DFT results

optPBE-vdW predicts that ScZr₂Mg [No. 119] has a formation energy of 0.0 eV/atom.
RS-DDH predicts that β-TeO₃ has a computed Eg of 3.2 eV. When it is measured, the optical gap is 3.1 eV (at an unstated temperature, by diffuse reflectance).
PBEsol+D3 predicts that Sr₂Sb₂O₂S₃ [No. 12] (-2.4% (001) biaxial strain) has an elastic strain energy of 9.635 meV atom⁻¹ and an average of the two in-plane principal stresses (tension taken as positive) of -3.229 GPa.
PET-OMat-S (machine-learned potential) predicts that YScCu2Te4 [P2/m] has a formation energy of -0.8 eV/atom.
DSH predicts that ordered K₁.₅Rb₀.₅AuP [No. 6] has a computed Eg of 2.1 eV.
rVV10 gives ZrMoS₄ [No. 59] a lowest zone-center optical phonon frequency (negative if imaginary) of 22.39 cm^-1.
r²SCAN gives Li₅PS [No. 123] a hole conductivity effective mass (directional harmonic mean) of 0.457 m_0.
HSE predicts that RbYIn2F6 [R3] (remark: doubtful) has a computed Eg of 4.4 eV.
HSE gives NbPt [No. 51] a formation energy of -0.8 eV/atom.
rVV10 gives LaIn2SbTe6 [Pm] a lowest zone-center optical phonon frequency (negative if imaginary) of 16.12 cm^-1.
GAM predicts that ordered In₀.₅Ga₀.₂₅Al₀.₂₅P [No. 156] (remark: without LO-TO splitting) has a highest phonon wavenumber at q = 0 (without LO–TO splitting) of 430 cm^-1.
r²SCAN predicts that ordered Zr₀.₅Ti₀.₅VSi [No. 99] (in the unit cell of ZrTiTa₂Si₂) has a computed Eg of 0.0 eV.
HSE gives BaCa₂S₃ [No. 164] (remark: doubtful: it includes the strain energy of another functional's geometry) a formation energy of -2.3 eV/atom.
r²SCAN gives Ca3LaCd4Si4 [C2/m] (remark: doubtful: the cell and its end members may not have kept one structure) a mixing enthalpy with respect to P63/mmc LaCdSi and P63/mmc CaCdSi of 10.57 meV atom⁻¹.
r²SCAN gives MgScCo₃Ni [No. 160] a magnetic moment per atom of 0.7 μB per atom.
r²SCAN+D3(BJ) gives VWSe3Te [P3m1] a cell volume per atom of 22 Å³/atom.
HSE06+D3(BJ) gives Hf2TiSeS5 [P1] a computed Eg of 1.0 eV.
GGA-PBEsol predicts that SrAl₂O₄ [No. 11] has a computed Eg of 4.7 eV. Experimentally, SrAl2O4 (P21) has a band gap of 6.5 eV.
SevenNet-0 (machine-learned potential) predicts that PtZrF₆ [No. 148] (remark: doubtful: it relaxed to a cell whose proportions differ from the given one's by over 8%) has a cell volume per atom of 16 Å³/atom.
GGA-PBEsol predicts that Cs₂KIrH₆ [No. 225] has a lowest zone-center optical phonon frequency (negative if imaginary) of 68.80 cm^-1.
HISS predicts that ordered CdS₀.₂₅Se₀.₅Te₀.₂₅ [No. 160] (+1% (101̄0) biaxial strain) has a computed minimum direct energy gap of 1.059 eV, an elastic strain energy of 1.422 meV atom⁻¹ and an average of the two in-plane principal stresses (tension taken as positive) of 0.782 GPa.
r²SCAN gives Cs2Sn2PSb [P3m1] a computed minimum direct energy gap of 0.618 eV.
HSE predicts that BaBi₂ZrO₆ [No. 148] (at 4.5 GPa) has a computed Eg of 3.7 eV.
PET-MAD-S 1.6+D3(BJ) (machine-learned potential) predicts that CsZnAs [No. 12] (remark: without LO-TO splitting) has a highest phonon wavenumber at q = 0 (without LO–TO splitting) of 257 cm^-1.